DFT results

ZrTeO4 (Cmmm) / SevenNet-l3i5 (machine-learned potential) (remark: without LO-TO splitting) / ω_max(Γ) 621 1/cm
zinc-blende gallium(III) arsenide / DFT-PBEsol (remark: without LO-TO splitting) / ω_max(Γ) 262 1/cm [experiment: highest zone-centre phonon 269 cm⁻¹ (far-infrared ellipsometry)]
Be1 P2 Sc2 Se1 (P-6m2, no. 187) / DFT-PBE (remark: without LO-TO splitting) / ω_max(Γ) 898 1/cm
B2 Ir3 Zr1 (P6/mmm, no. 191) / SevenNet-l3i5 (machine-learned potential) (remark: without LO-TO splitting) / ω_max(Γ) 593 1/cm
Au1 Cs1 (Pm-3m, no. 221) / DFT-PBE (remark: without LO-TO splitting) / ω_max(Γ) 46 1/cm
Al2Cu (P-3m1) / DFT-PBE (remark: without LO-TO splitting) / ω_max(Γ) 338 1/cm
rutile-type zirconium oxide, under biaxial strain of +3.6% in the (001) plane, other dimensions fixed / rigid-ion Morse (force field) (remark: without LO-TO splitting) / ω_max(Γ) 804 1/cm [experiment: unstrained ZrO2 (monoclinic, P21/c): highest zone-centre phonon 753 cm⁻¹ (powder, Raman spectroscopy)]
Ba1 Cd10 La1 (Pmmm, no. 47) / PET-MAD-S 1.6 (machine-learned potential) (remark: without LO-TO splitting) / ω_max(Γ) 149 1/cm